{"formula": "CaAl2HfO6", "sg": "I-42m", "xc": "HSE06@PBE", "calculated band gap [eV]": 4.99}
{"formula": "Mn3GaN (manganese gallium nitride)", "sg": "P4/mmm", "case": "(001) plane strained biaxially by -1.5%", "xc": "DFT (PBEsol)", "remark": "not the ground state", "density of states within about 0.4 eV of the Fermi level [states/eV per atom]": 0.922, "largest spin moment on one atom [μB]": 1.341, "energy relative to the unstrained cell [meV/atom]": 7.521, "mean in-plane stress, positive in tension [GPa]": -7.648, "lab value": "unstrained Mn3GaN (cubic, Pm-3m): ordered moment = 2.34 μB (for Mn, 4.2 K)"}
{"formula": "Cs2PbO3", "sg": "Cmcm", "xc": "SevenNet-0 (machine-learned potential)", "formation energy [eV/atom]": -1.23}
{"formula": "SnO (stannous oxide)", "sg": "C2/m", "xc": "DFT (PBE)", "mean distance from the Sn site to its first shell of neighbours [Å]": 2.532}
{"formula": "CdCrSi", "sg": "C2", "xc": "DFT (PBEsol)", "magnetic moment [μB/atom]": 0.14}
{"formula": "In2ScAlO6", "sg": "I4/m", "case": "at 4 GPa", "xc": "r2SCAN meta-GGA", "lattice constant a [Å]": 5.398, "lattice constant c [Å]": 7.406, "density [g/cm³]": 6.119, "mean distance to the nearest neighbour [Å]": 1.941, "mean distance from the In site to its 4 nearest neighbours [Å]": 2.245}
{"formula": "Ru4CuAl5", "sg": "P-6m2", "xc": "DFT (PBEsol)", "density [g/cm³]": 7.306, "mean distance to the nearest neighbour [Å]": 2.540, "lattice constant a [Å]": 2.851, "lattice constant c [Å]": 19.46, "mean distance from the Ru site to its 12 nearest neighbours [Å]": 2.696}
{"formula": "MnZnO2", "sg": "P3m1", "case": "spin-paired calculation", "xc": "PBE+U", "remark": "doubtful: it includes the strain energy of another functional's geometry", "energy relative to the ferromagnetic start [meV per Mn atom]": 4328}
{"formula": "ordered Ga1.5Al0.5O3", "sg": "Cm", "case": "-1% strain applied along the [010] axis", "xc": "DFT (PBEsol)", "electron effective mass [m_e]": 0.28}
{"formula": "ordered Sr0.5Ca0.5HfO3", "sg": "I-42m", "xc": "DFT (PBE)", "density [g/cm³]": 7.093, "mean distance to the nearest neighbour [Å]": 2.179, "lattice constant a [Å]": 5.722, "lattice constant c [Å]": 8.303, "mean distance from the Hf site to its 6 nearest neighbours [Å]": 2.088}
{"formula": "TlSbTe2 (thallium antimony telluride)", "sg": "R-3m", "xc": "DFT (PBE)", "remark": "without LO-TO splitting", "highest zone-center phonon [cm-1]": 130}
{"formula": "SnPbGe2", "sg": "Pmm2", "case": "(100) plane strained biaxially by -0.8%", "xc": "PET-OMAD-S (machine-learned potential)", "energy relative to the unstrained cell [meV/atom]": 0.712, "mean in-plane stress, positive in tension [GPa]": -0.496}
{"formula": "lanarkite-type dilead molybdate", "xc": "DFT (PBE)", "volume [Å³/atom]": 18.6, "lab value": "volume = 17.19 Å³/atom (293 K, diffraction)"}
{"formula": "ordered W0.5Mo0.5GeSi", "sg": "Amm2", "xc": "DFT (PBEsol)", "density of states within about 0.4 eV of the Fermi level [states/eV per atom]": 0.197}
{"formula": "ordered In0.5Ga0.5N", "sg": "Cm", "case": "+3% strain applied along the [100] axis", "xc": "GFN1-xTB (tight binding)", "volume [Å³/atom]": 15.1}
{"formula": "PtNi3Ge2Si2", "sg": "Pm", "case": "at 1.5 GPa", "xc": "SevenNet-l3i5 (machine-learned potential)", "volume [Å³/atom]": 13.6}
{"formula": "ordered GeS0.25Se0.5Te0.25", "sg": "Cm", "xc": "DFT (PBE)", "electron effective mass [m_e]": 0.21}
{"formula": "Sn2Ge4Se3Te3", "sg": "Cm", "xc": "DFT-LDA", "calculated smallest direct gap [eV]": 0.242}
{"formula": "Rb3ScCl6", "sg": "Fm-3m", "xc": "r2SCAN meta-GGA", "remark": "doubtful", "hole mass (harmonic mean over directions) [m_e]": 2.682}
{"formula": "Bi4PO4I", "sg": "C2/m", "case": "(010) plane strained biaxially by -1%", "xc": "DFT (PBEsol)", "longest distance from Bi to its first shell of neighbours [Å]": 2.410, "strain normal to the (010) plane [%]": 0.662}
{"formula": "AgAu3", "sg": "Pm-3m", "case": "using the CuAu3 cell parameters", "xc": "DFT (PBEsol)", "bulk modulus [GPa]": 239}
{"formula": "VZr", "sg": "Pm-3m", "case": "+1.2% uniaxial strain along [001]", "xc": "DFT (PBEsol)", "volume [Å³/atom]": 18.3}
{"formula": "Ti2PtNiSi4", "sg": "Pm", "xc": "DFT-LDA", "formation energy [eV/atom]": -0.59}
{"formula": "ZrS2 (zirconium(IV) sulfide)", "sg": "P-3m1", "xc": "HSE06 hybrid DFT", "calculated band gap [eV]": 1.42, "lab value": "band gap = 1.68 eV (C6, indirect)"}